nitrogen in P63/mmc, No. 194 by HSE06+D3 → theoretical direct gap E_g,dir 9.332 eV; vs measured: N2 (Pa-3): optical gap = 8.5 eV (film, 6 K, VUV absorption)
Cd2AlNS2 in Cmc21, No. 36, fixed Zn2AlNS2 cell by TPSSh → theoretical direct gap E_g,dir 2.816 eV
C7H4Br2Se in P21/m by DD-RSH-CAM → theoretical direct gap E_g,dir 2.595 eV
K2TlPO4 in Imm2 by hybrid DFT (HSE06) → theoretical direct gap E_g,dir 5.059 eV, direction-averaged hole mass m_h (harmonic mean) 1.181 m_e
hexagonal SrNiO3 in P63/mmc, at 6 GPa by revM06 → theoretical direct gap E_g,dir 5.093 eV, median optical transition energy 7.832 eV
C10H5F5Fe in P21/m, No. 11 by HSE06+D3 → theoretical direct gap E_g,dir 4.754 eV
Li-Ti-Pt-Ga compound LiTiPtGa in F-43m, No. 216 by HSE12s → theoretical direct gap E_g,dir 2.165 eV, direction-averaged hole mass m_h (harmonic mean) 0.820 m_e, median optical transition energy 3.390 eV
Zr2SnSiO8 in Imm2, No. 44 by DFT-PBEsol → theoretical direct gap E_g,dir 2.483 eV
Al5InP2As4 in P3m1, No. 156, +2% uniaxial deformation along [1-100] by evGW@r²SCAN → theoretical direct gap E_g,dir 2.042 eV
CdGa4As4Se in Cm, No. 8 by hybrid DFT (HSE06) → theoretical direct gap E_g,dir 1.135 eV, direction-averaged hole mass m_h (harmonic mean) 0.150 m_e
Pb4SnSe2Te3 in Imm2, +4.5% biaxial strain in the (010) plane by LAK → theoretical direct gap E_g,dir 1.099 eV
HgZn3S4 in R3m by hybrid DFT (HSE06) → theoretical direct gap E_g,dir 1.946 eV
Cs-Au-Bi compound Cs2AuBi in Cmcm, No. 63 by DFT (r2SCAN) → theoretical direct gap E_g,dir 1.148 eV
ZnPbHg6Se8 (zinc lead mercury selenide) in Pm, No. 6 by hybrid DFT (HSE06) → theoretical direct gap E_g,dir 0.975 eV
lithium tantalate in R-3c, No. 167, shear strain of +6.75% between the [0001] and [1-100] directions by hybrid DFT (HSE06) → theoretical direct gap E_g,dir 4.754 eV, strain energy E_s 18.85 meV per atom, shear stress σ_s 8.401 GPa; vs measured: unstrained LiTaO3 (R3c): smallest direct gap = 4.9 eV (298 K)
selenium monosulfide in P1, No. 1, P = 1.5 GPa by HSEsol → theoretical direct gap E_g,dir 2.646 eV